When tetragonal lithium indium oxide ((001) biaxial strain, ε = -1.2%) is calculated with PBE, the calculated Eg (direct) is 2.638 eV. When Ca4Mn2Fe7O17 (P1) is calculated with PBE+U, the largest local spin magnetic moment μ_spin is 4.290 μ_B. As measured, Nb3Au (Pm-3n) has a volume of 17.66 Å³/atom (diffraction). When Nb3Au (Pm-3n) is calculated with vdW-DF-cx, the atomic volume is 17.5 Å^3/atom. We ran LDA on TiSnPb₂O₆ (Pmm2) (remark: doubtful: it includes the strain energy of another functional's geometry) and found that its E_f is -2.17 eV atom⁻¹. When Ti₂PbBaO₆ (Pmm2) (under uniaxial strain of -1% in the [001] direction) is calculated with SevenNet-0 (machine-learned potential) (remark: doubtful: it relaxed to a cell whose proportions differ from the given one's by over 8%), the atomic volume is 14.0 Å^3/atom. We ran vdW-DF-cx on PbAu₂P₂ (Cmcm) ((001) biaxial strain, ε = -1.5%) and found that its calculated E_gap is 0.00 eV. When VWGe2Si2 (P4/mmm) (+2% biaxial strain in the (001) plane) is calculated with r2SCAN, the out-of-plane strain normal to (001) is -0.772 %. We ran PET-OMat-S (machine-learned potential) on NiNbSi₄ (R3̄m) and found that its E_f is -0.28 eV atom⁻¹. When zirconium titanate (Cmmm) ((100) biaxial strain, ε = -0.8%) is calculated with rigid-ion Morse (force field), the atomic volume is 11.5 Å^3/atom. We ran AIREBO (force field) on a two-dimensional (2D) nanosheet of carbon (in-plane uniaxial ε = +1%, ⊥ shortest lattice translation) and found that its lowest q = 0 optical phonon frequency ν_opt (minus sign if imaginary) is 514.9 cm-1. In the lab, Sn (I41/amd) shows a volume of 27.05 Å³/atom (diffraction). When β-tin is calculated with GFN1-xTB (tight binding), the atomic volume is 22.2 Å^3/atom. When Ge₅SiN₈ (R3̄m) ((101̄0) biaxial strain, ε = +2%) is calculated with HSE06@PBE, the calculated Eg (direct) is 3.013 eV. When CrRb₃F₆ (I4/mmm) is calculated with PBEsol, the E_f is -2.71 eV atom⁻¹. Experiment gives unstrained CuInSe2 (I-42d) a highest zone-centre phonon of 212 cm⁻¹ (unpolarised far-infrared reflectivity). When CuAu-ordered copper indium diselenide ((001) biaxial strain, ε = +1%) is calculated with PBEsol (remark: without LO-TO splitting), the highest phonon wavenumber at q = 0 (without LO–TO splitting) is 203 cm-1. When LiHP₂O₆ (R32) is calculated with r2SCAN, the calculated E_gap is 3.77 eV. When ScAgSe₂ (R3̄m) is calculated with LDA, the calculated Eg (direct) is 1.327 eV. When SiPb (I4̄m2) is calculated with PW91, the density of states within about 0.2 eV of the Fermi energy is 0.493 states/eV per atom and the mean Fermi velocity ⟨vF⟩ is 11.36 10⁵ m/s. We ran rVV10 on PtHfS₄ (C2/m) and found that its E_f is -1.00 eV atom⁻¹. When Ti4STe7 (P3m1) is calculated with MS2, the calculated E_gap is 0.00 eV. We ran PBEsol on GaMnS₂I (P2/m) (using the MnGaSe₂I cell parameters) and found that its largest local spin magnetic moment μ_spin is 4.012 μ_B. In experiments on Si0.5Ge0.5 (alloy, amorphous), the optical gap is 1.45 eV (film, hydrogenated a-Si,Ge:H, about 50 at.% Ge, glow discharge, Tauc plot). We ran LDA on SiGe (P3̄m1) and found that its calculated E_gap is 0.00 eV. We ran r2SCAN on a sheet of Sr5SnO6 and found that its calculated Eg (direct) is 1.271 eV. We ran PBE on LuAP (C2/m) and found that its E_f is -3.22 eV atom⁻¹. We ran PBEsol on Zr3Mo3GaSn (R3) (at 6 GPa) and found that its a-axis lattice constant is 7.342 Å, its cell length c is 8.883 Å, its mass per unit volume is 9.010 g/cc, its mean nearest-neighbour distance is 2.611 Å, its min. Sn–1NN distance is 2.855 Å and its longest Sn–neighbour distance in the first coordination sphere is 2.963 Å. When NiCoRuSi₆ (I4mm) is calculated with SevenNet-0 (machine-learned potential), the isotropic shear modulus μ (Hill approximation) is 13.70 GPa, the Young's modulus E in the Hill approximation is 39.91 GPa, the c11 is 168.2 GPa, the c12 is 138.1 GPa, the c13 is 152.4 GPa and the c33 is 185.6 GPa. We ran CHGNet 0.3.0 (machine-learned potential) on KCuZrS3 (Cmcm) (-1% biaxial strain in the (100) plane) and found that its atomic volume is 21.8 Å^3/atom. When Sn₃Ge₅ (P3m1) (under uniaxial strain of +2% in the [11̄00] direction) is calculated with PBE, the atomic volume is 28.7 Å^3/atom. When a two-dimensional (2D) nanosheet of GaIn₄AlSe₆ is calculated with HSE06@PBE, the calculated Eg (direct) is 2.290 eV. When ZrTiN2 (P4/mmm) is calculated with PBE, the E_f is -1.66 eV atom⁻¹. When Zr₃HfN₄ (Pm3̄m) is calculated with MACE-MPA-0 (machine-learned potential) (remark: without LO-TO splitting), the highest phonon wavenumber at q = 0 (without LO–TO splitting) is 452 cm-1. We ran HSE06 on PbHfSi₄N₈ (Pm) and found that its calculated E_gap is 2.22 eV. We ran PBEsol on CdNa₃ (Fm3̄m) (remark: without LO-TO splitting) and found that its highest phonon wavenumber at q = 0 (without LO–TO splitting) is 145 cm-1.